Simulation summary

Cs1 Te5 Ti1 U1 (Pmma), biaxial ε_∥ = +0.8%, (001) plane by HSE06 => magnetic moment per atom 0.28 μB per atom
Bi2 Cu1 Lu1 (P4/nmm) by SevenNet-0 (machine-learned potential) => elastic tensor component C11 76.83 GPa, elastic tensor component C12 77.39 GPa, elastic tensor component C13 48.02 GPa, elastic tensor component C33 72.52 GPa, elastic tensor component C44 8.10 GPa
Cr4 Mo1 (R-3m), in the unit cell of V4Mo by optPBE-vdW => electronic density of states near the Fermi level (within about 0.2 eV) 0.855 states/eV per atom
Ge2 Ni2 Pt1 W1 (P4mm) by HSE06 => cell volume per atom 13.5 Å3/atom
Ir4 Ni1 (C2/m), P = 8 GPa by LDA => electronic density of states near the Fermi level (within about 0.4 eV) 1.104 states/eV per atom
Mg3La3Pt2Li (P-62m) by SCAN => electronic density of states near the Fermi level (within about 0.2 eV) 0.706 states/eV per atom
Cu1 Sb2 Te4 (P3m1), in the unit cell of Sb2AgTe4 by HSE06 => electronic density of states near the Fermi level (within about 0.2 eV) 0.361 states/eV per atom
Co2 Ge2 U1 (I4/mmm), biaxial ε_∥ = +2.4%, (001) plane by HSE06 (remark: doubtful) => cell volume per atom 17.5 Å3/atom; vs lab value: unstrained Co2 Ge2 U1 (I4/mmm): volume = 15.81 Å³/atom (diffraction)
CdPb3SSe3 (Amm2), Amm2 order by M06 => calculated bandgap 1.27 eV
Au1 I5 Na4 (R-3m) by GW (G₀W₀@r2SCAN) => calculated bandgap 3.05 eV
As4 S3 Se2 (C2/c) by r2SCAN+D3(BJ) => a-axis lattice constant 9.988 angstrom, lattice parameter b 11.15 angstrom, cell length c 8.751 angstrom, density ρ 3.997 g cm⁻³, mean nearest-neighbour distance 2.296 angstrom, ∠(a, c) of the conventional cell 109.2 °
Bi1 O2 Y2 (I4/mmm), P = 5 GPa by PBEsol => calculated bandgap 0.00 eV; vs lab value: Bi1 O2 Y2 (I4/mmm) at ambient pressure: band gap = 0 eV (a metal, no gap)
L12 VPd3, biaxial ε_∥ = +1%, (001) plane by MACE-MPA-0 (machine-learned potential) => cell volume per atom 15.1 Å3/atom; vs lab value: unstrained VPd3 (I4/mmm): volume = 14.34 Å³/atom (diffraction)
Al2 Co1 Cu2 (Imm2) by PBEsol => electronic density of states near the Fermi level (within about 0.2 eV) 0.441 states/eV per atom
S3 Zr1 (P21/m), strained +6.75% in shear between [001] and [010] by GFN1-xTB (tight binding) (remark: doubtful: it relaxed to a cell whose proportions differ from the given one's by over 8%) => hole effective mass (harmonic mean over directions) 1.388 m_e, E_strained − E_unstrained 9.242 meV per atom, shear stress 2.215 GPa; vs lab value: unstrained S3 Zr1 (P21/m): hole mass = 0.49 m_e (along a, nano-ARPES)
CuZr2Sb3 (P-4m2), -1% biaxial strain in the (001) plane by LDA => electronic density of states near the Fermi level (within about 0.2 eV) 0.560 states/eV per atom, E_strained − E_unstrained 2.590 meV per atom, ⟨σ_∥⟩ (tension positive) -1.907 GPa
Mo1 Se2 Sn2 Te4 (P3m1) by r2SCAN => electronic density of states near the Fermi level (within about 0.2 eV) 0.455 states/eV per atom
Ni1 S1 Tl1 (C2/m) by r2SCAN => density ρ 7.745 g cm⁻³, mean nearest-neighbour distance 2.378 angstrom, a-axis lattice constant 13.19 angstrom, lattice parameter b 3.383 angstrom, cell length c 5.673 angstrom, ∠(a, c) of the conventional cell 90.74 °
MnB2 (P6/mmm) by PBEsol (remark: not the ground state) => magnetic moment per atom 0.58 μB per atom; vs lab value: saturation moment per atom = 0.0833 μB (AlB2 type, bulk magnetic measurements)
NdMgPO (R-3m) by PBEsol => magnetic moment per atom 0.75 μB per atom
CoPtNi2Si4 (I4mm) by HISS => cell volume per atom 11.7 Å3/atom
Pd2 Pt1 V3 (P4/mmm) by rSCAN => electronic density of states near the Fermi level (within about 0.2 eV) 0.814 states/eV per atom
Al1 As1 In4 N4 (R3m) by HSE06 => calculated bandgap 0.00 eV
Ag2 Ge1 O3 (Imm2) by HSE06 (remark: doubtful: it relaxed to a cell whose proportions differ from the given one's by over 8%) => calculated bandgap 1.28 eV; vs lab value: Ag2 Ge1 O3 (phase not stated): band gap = 1.8 eV
Au1 Cu1 Ga2 La1 (P4/nmm) by PBEsol => cell volume per atom 18.9 Å3/atom
ZnHgSSe (P3m1), -3% biaxial strain in the (10-10) plane by HSE06 => calculated smallest valence-to-conduction band gap at the same k-point 1.227 eV, hole effective mass (harmonic mean over directions) 0.286 m_e, E_strained − E_unstrained 14.08 meV per atom, ⟨σ_∥⟩ (tension positive) -2.979 GPa
I3 N3 U2 (Pm) by rVV10 (remark: doubtful) => calculated bandgap 0.00 eV
Co3 Fe2 Pd4 (C2/m) by SevenNet-0 (machine-learned potential) (remark: doubtful: it relaxed to a cell whose proportions differ from the given one's by over 8%) => G_Hill 41.04 GPa, polycrystalline Young's modulus (Hill) 113.0 GPa, ν (Hill average) 0.377, v_L (polycrystal) 4.589 km s⁻¹, transverse wave speed c_T in a polycrystalline solid 2.040 km s⁻¹, Debye characteristic temperature from elastic data 288.8 K
Ag2CuIn2 (I4/mmm) by vdW-DF3-opt1 => cell volume per atom 18.6 Å3/atom
Co1 Fe1 Ni4 (Pmmm) by MEAM (force field) => cell volume per atom 11.2 Å3/atom
B4 Co3 Fe4 Pt1 (Amm2) by PET-OMat-S (machine-learned potential) => compression modulus 231 GPa
Fe1 Pt4 Zn1 (P4/mmm), biaxial ε_∥ = -1.5%, (001) plane by LDA => electronic density of states near the Fermi level (within about 0.2 eV) 0.655 states/eV per atom, spin polarization P close to the Fermi level -1.35 %, largest single-site spin moment (m_max) 2.782 μB, orbital magnetic moment of the most magnetic element 0.046 μB, ⟨σ_∥⟩ (tension positive) -5.415 GPa